We ran r²SCAN on LaPd5Ga7 (Imm2) and found that its mean Bader charge (La) is 1.54 e, its mean Bader charge (Pd) is -0.64 e and its mean Bader charge (Ga) is 0.23 e. When Nb3Mn (Immm) is calculated with r²SCAN, the mean Bader charge (Nb) is 0.13 e and the mean Bader charge (Mn) is -0.40 e. We ran r²SCAN on AcH(CN2) (P2_1/m) and found that its mean Bader charge (Ac) is 2.22 e, its mean Bader charge (C) is 1.73 e, its mean Bader charge (N) is -1.64 e and its mean Bader charge (H) is -0.66 e. We ran r2SCAN+U on Ca3Cr2O7 (I4/mmm) and found that its electron mass (in the ab plane) is 19 m_e and its electron mass (along c) is 42 m_e. We ran r²SCAN on LaNi3Ir2 (Cmmm) and found that its states at the Fermi level is 0.81 per eV per atom. When K2Mn2O3 (P2_1/c) is calculated with r2SCAN+U, the shear modulus is 24.7 GPa, the Young's modulus is 66.1 GPa, the Poisson ratio is 0.34, the density is 3.51 g/cm³, the hydrostatic bulk modulus is 66.3 GPa and the universal anisotropy index is 1.4. When KGaTe3 (P1) is calculated with r2SCAN+rVV10, the distance to the next valence band is 0.19 eV. When CuNbO3 (R-3) is calculated with HSE, the calculated band gap is 2.41 eV. In the lab, CuNbO3 (C2/m) shows a band gap of 2.0 eV. When K2GeF8 (C2/m) is calculated with r²SCAN, the energy above hull is 20 meV/atom, the cohesive energy is 3.59 eV/atom and the density is 2.94 g/cm³. We ran r2SCAN+U on krausite (KFe(SO4)2·H2O) and found that its field gradient Vzz (H) is 3.62 ×10²¹ V/m², its field gradient's asymmetry (H) is 0.10, its quadrupole coupling size (H) is 0.250 MHz and its highest NQR line (H) is 0.194 MHz. When Rb3CeSm3S8 (R-3m) is calculated with r2SCAN+rVV10, the mean Bader basin volume (Rb) is 28.3 Å³, the mean Bader basin volume (Ce) is 18.4 Å³, the mean Bader basin volume (Sm) is 18.0 Å³ and the mean Bader basin volume (S) is 34.3 Å³. When SrLa3Al2 (Pmc2_1) is calculated with r²SCAN, the reflectance (450 nm) is 58 %, the reflectance (550 nm) is 59 %, the reflectance (633 nm) is 58 % and the reflectance (650 nm) is 58 %.